Computed values

SevenNet-0 (machine-learned potential) gives SnGe2O6 (space group C222) (remark: without LO-TO splitting) an ω_max(Γ) of 964 1/cm.
DFT (PBE) gives a sheet of LaOBiS2 (+0.8% biaxial strain in its plane) a nearest-neighbor distance averaged over all atoms of 2.535 Å, a z_max − z_min of the atomic positions of 11.10 Å, a minimum first-shell distance around S of 2.499 Å and a maximum first-shell S–neighbour separation r_max of 2.900 Å.
PET-OMat-S (machine-learned potential) predicts that Pd2MgNiO4 (space group C2/m) (remark: without LO-TO splitting) has an ω_max(Γ) of 613 1/cm.
vdW-DF2 predicts that a two-dimensional structure of GST-124 (remark: doubtful) has a VBM depth below vacuum of 5.59 eV.
PBE0@PBE predicts that Pb2TeSeO6 (space group Pm, #6) (-2% uniaxial strain along [010]) has a calculated bandgap energy of 4.25 eV.
DFT-LDA gives Au3InSb (space group P2/m, #10) a V/N of 21.2 Å3/atom.
r2SCAN meta-GGA gives RhAl2 (space group Fm-3m, #225) a density of states within about 0.2 eV of the Fermi energy of 0.455 states/eV per atom and an avg. Fermi velocity v_F of 8.436 10⁵ m/s.
WC predicts that Ge6SeTe5 (space group Cm, #8) (+1% biaxial strain in the (001) plane) has a calculated bandgap energy of 0.32 eV.
r2SCAN meta-GGA predicts that LaLuAl2O6 (space group P-3m1, #164) (at 3 GPa) has an electron effective mass of 0.40 m₀.
DFT (PBE) predicts that LiScNi2O4 (space group P4/mmm, #123) has a V/N of 10.1 Å3/atom.
In the lab, Co (cubic close-packed (fcc), nanocrystalline, Fm-3m) shows an ordered moment of 1.8 μB (film, 21.6 nm, for Co, 300 K, SQUID magnetometry). DFT (PBEsol) predicts that cobalt metal (space group Fm-3m, #225) (+2.4% biaxial strain in the (001) plane, other dimensions held) has a density of states within about 0.2 eV of the Fermi energy of 1.205 states/eV per atom, an avg. Fermi velocity v_F of 3.650 10⁵ m/s, a spin polarization near the Fermi level of -74.36 %, a maximum spin magnetic moment on a single atom of 1.672 μ_B, a strain energy of 17.79 meV/atom and an avg. in-plane stress (+ = tension) of 11.05 GPa.
DFT-LDA predicts that copper monoxide (space group P42/mmc, #131) (-1.2% uniaxial strain along [001]) has a lowest Γ-point phonon frequency excluding acoustic modes (imaginary reported as negative) of 175.8 1/cm.